{"compound": "nickel(II) metavanadate", "system": "2D sheet, biaxially strained in plane by +1%", "method": "PBEsol+U", "max. atomic spin moment m_s [Bohr magnetons]": 1.646}
{"compound": "Cd6Se5Te", "space_group": "R3", "system": "+3% uniaxial strain along [0001]", "method": "PBEsol", "V/N [Å^3/atom]": 29.5}
{"compound": "BiTi2SbO6", "space_group": "No. 8", "method": "SCAN", "total magnetic moment per atom [μB/atom]": 0.18}
{"compound": "TaSbO5", "space_group": "Cmmm", "method": "mBJ", "harmonic mean of the directional hole effective masses [mₑ]": 2.801}
{"compound": "2H-tungsten(IV) selenide", "system": "(0001) biaxial strain, ε_∥ = +1.5%, ε_⊥ = 0", "method": "r2SCAN", "electron band mass [mₑ]": 0.54}
{"compound": "Al2ScInN4", "space_group": "No. 160", "method": "PET-OMAD-S (machine-learned potential)", "E_f [eV/atom]": -1.06}
{"compound": "CSn2N4", "space_group": "No. 6", "method": "PET-MAD-S 1.6 (machine-learned potential)", "E_f [eV/atom]": 0.67}
{"compound": "PbSn3O8", "space_group": "No. 65", "method": "revPBE", "V/N [Å^3/atom]": 13.8}
{"compound": "NiSi2", "space_group": "Fm-3m", "system": "at 3 GPa", "method": "PBEsol", "density of states within about 0.2 eV of the Fermi energy [states/eV per atom]": 0.296, "Fermi velocity averaged over the Fermi surface [10⁵ m/s]": 6.530}
{"compound": "LiAgB2C2", "space_group": "No. 164", "method": "PBE", "remark": "doubtful: it includes the strain energy of another functional's geometry", "E_f [eV/atom]": -0.01}
{"compound": "WTa3O8", "space_group": "Cmmm", "system": "+3% biaxial strain in the (001) plane", "method": "PBE", "density of states within about 0.4 eV of the Fermi energy [states/eV per atom]": 0.420, "total energy per atom referenced to zero strain [meV per atom]": 30.75, "avg. in-plane stress (+ = tension) [GPa]": 14.11}
{"compound": "Cs2AgMnF6", "space_group": "Fm-3m", "method": "RPBE", "density of states within about 0.2 eV of the Fermi energy [states/eV per atom]": 0.248, "spin polarisation near the Fermi level [%]": 100, "max. atomic spin moment m_s [Bohr magnetons]": 3.686}
{"compound": "Ag3TaSb2O9", "space_group": "No. 164", "method": "PBE", "V/N [Å^3/atom]": 12.9}
{"compound": "GaAlO3", "space_group": "No. 161", "method": "GLLB-SC", "calculated band gap [eV]": 6.10, "expt.": "GaAlO3 (alloy, R-3c): band gap = 6.45 eV (film, XPS energy-loss onset)"}
{"compound": "Ge2SSe", "space_group": "No. 166", "method": "PET-OMAD-S (machine-learned potential)", "stiffness matrix element C44 [GPa]": 58.94, "Poisson's ratio (Voigt–Reuss–Hill average)": 0.274, "isotropic aggregate V_P [km/s]": 4.626, "polycrystalline shear wave velocity [km/s]": 2.582, "Debye temperature from elastic wave velocities [K]": 314.0}
{"compound": "CrRh3", "space_group": "No. 221", "method": "PBEsol", "lowest optical phonon frequency at Γ (imaginary shown as negative) [cm^-1]": 168.6}
{"compound": "NaCl-type silver monochloride", "system": "+2.4% equibiaxial strain in (111)", "method": "PBEsol", "lowest optical phonon frequency at Γ (imaginary shown as negative) [cm^-1]": 99.15}
{"compound": "Fe14CoNi", "space_group": "No. 65", "system": "(001) biaxial strain, ε_∥ = -1.5%, ε_⊥ = 0", "method": "EAM (force field)", "total energy per atom referenced to zero strain [meV per atom]": 6.954, "avg. in-plane stress (+ = tension) [GPa]": -6.601}
{"compound": "Au3Al2GaSe6", "space_group": "No. 8", "method": "PET-OMat-S (machine-learned potential)", "E_f [eV/atom]": -0.34}
{"compound": "Cs2LiBiBr6", "space_group": "Fm-3m", "system": "+0.5% uniaxial strain along [111]", "method": "PBE+D3", "remark": "doubtful", "electron band mass [mₑ]": 0.49}
{"compound": "In2GaAlSb4", "space_group": "No. 25", "method": "PBE", "B_0 [GPa]": 41}
{"compound": "Ge3SiO8", "space_group": "No. 5", "system": "+1% equibiaxial strain in (001)", "method": "LDA", "harmonic mean of the directional hole effective masses [mₑ]": 2.458, "total energy per atom referenced to zero strain [meV per atom]": 0.055, "avg. in-plane stress (+ = tension) [GPa]": 0.384}
{"compound": "germanium(II) selenide", "system": "2D sheet", "method": "PET-OMAD-S (machine-learned potential)", "lowest optical phonon frequency at Γ (imaginary shown as negative) [cm^-1]": 73.27}
{"compound": "ZnGeTi2O6", "space_group": "R3", "method": "PBEsol", "remark": "doubtful: it includes the strain energy of another functional's geometry", "E_f [eV/atom]": -2.34}
{"compound": "SrY2Ta2O9", "space_group": "No. 139", "system": "4 GPa", "method": "r2SCAN", "V/N [Å^3/atom]": 13.1}
{"compound": "matlockite PbFCl", "system": "-2% equibiaxial strain in (100)", "method": "PBEsol", "lattice parameter c [Å]": 7.050, "crystallographic density D_x [g cm⁻³]": 7.437, "⟨d_NN⟩ [Å]": 2.675, "distance from chlorine to the closest atom in its first coordination shell [Å]": 3.054, "longest Cl–neighbour distance in the first coordination sphere [Å]": 3.546, "strain perpendicular to the (100) plane [%]": 2.185, "expt.": "unstrained PbFCl (matlockite, P4/nmm): a = 4.106, c = 7.23 Å; unstrained PbFCl (P4/nmm): density = 7.11 g/cm³ (single crystal)"}
{"compound": "wurtzite indium mononitride", "system": "shear strain of +1.2% between the [0001] and [1-100] directions", "method": "GFN1-xTB (tight binding)", "lowest optical phonon frequency at Γ (imaginary shown as negative) [cm^-1]": 67.72}
{"compound": "PbSnI6", "space_group": "R3", "system": "-2.4% uniaxial strain along [11-20]", "method": "PBEsol+D3", "harmonic mean of the directional hole effective masses [mₑ]": 1.007}
{"compound": "LiTl2NiF6", "space_group": "Fm-3m", "method": "r2SCAN", "max. atomic spin moment m_s [Bohr magnetons]": 1.880}
{"compound": "D03 Cu3Al", "method": "PBEsol", "E_f [eV/atom]": -0.18, "expt.": "Cu3Al (phase not stated): formation enthalpy = -16.8 kcal/mol (298 K)"}
{"compound": "Ti2CrNiO6", "space_group": "R3", "method": "r2SCAN", "total magnetic moment per atom [μB/atom]": 0.20}
{"compound": "Li2NbSbO6", "space_group": "R3", "method": "PBE0@PBE", "calculated direct band gap [eV]": 5.489}